DFT results

formula; symmetry; case; theory; remark; result; lab value
fergusonite LaNbO4; C2/c; -2% biaxial strain in the (010) plane; r2SCAN meta-GGA; -; "cell length a 7.252 Å; cell parameter along the b axis 11.77 Å; lattice constant c 5.135 Å; calculated density 5.988 g/cm^3; average distance from each atom to its closest neighbor 1.962 Å; shortest O–neighbor distance in the first coordination shell 1.848 Å"; "LaNbO4 (C2/c): a = 7.358, b = 11.538, c = 5.213 Å (single crystal, single-crystal X-ray diffraction, on the paper's own axes); unstrained LaNbO4 (monoclinic, C2/c): density 5.906 g/cm³ (powder, X-ray density, XRD unit cell)"
In2Ga2BNP4; Cm; -; r2SCAN meta-GGA; -; average volume per atom 18.3 Å3/atom; -
SrPd2As2; I4/mmm; -; SCAN; -; electronic DOS in a window of about ±0.2 eV centered on the Fermi energy 0.374 states/eV per atom; -
In5PAsSb3; R3m; -; HSE06 hybrid DFT; -; average volume per atom 31.8 Å3/atom; -
CuHg2GaS4; I-42m; -; MS1; doubtful: the gap is so narrow that the bands may be crossed or inverted; calculated band gap 0.13 eV; -
Mn2P; I4/mcm; +2.4% shear strain between [001] and [110]; HSE06 hybrid DFT; -; "electronic DOS in a window of about ±0.2 eV centered on the Fermi energy 0.559 states/eV per atom; energy difference ΔE with respect to the unstrained lattice -1.493 meV per atom; shear component of the stress tensor 2.916 GPa"; -
titanium orthosilicate; F-43m; -; DFT-LDA; -; calculated minimum direct energy gap 4.445 eV; -
Au3TaSe4; P-43m; -; SCAN; -; average volume per atom 26.7 Å3/atom; -
NbIr3; P63/mmc; -; GAM; -; average volume per atom 14.9 Å3/atom; NbIr3 (Pm-3m): volume 14.72 Å³/atom (diffraction)
B3PAsSb; P3m1; (0001)-plane biaxial strain: -2.25%, cell clamped out of plane; DFT (PBEsol); -; "energy difference ΔE with respect to the unstrained lattice 16.82 meV per atom; average in-plane normal stress (+ tensile, − compressive) -8.740 GPa"; -
MgAl2ZrO6; P-3m1; -; r2SCAN meta-GGA; doubtful; CBM effective mass 5.05 m₀; -
LaGe5; Immm; ε_biax = +2.25% in the (100) plane; HSE06 hybrid DFT; -; calculated band gap 0.00 eV; unstrained LaGe5 (Immm): band gap 0 eV (a metal, no gap)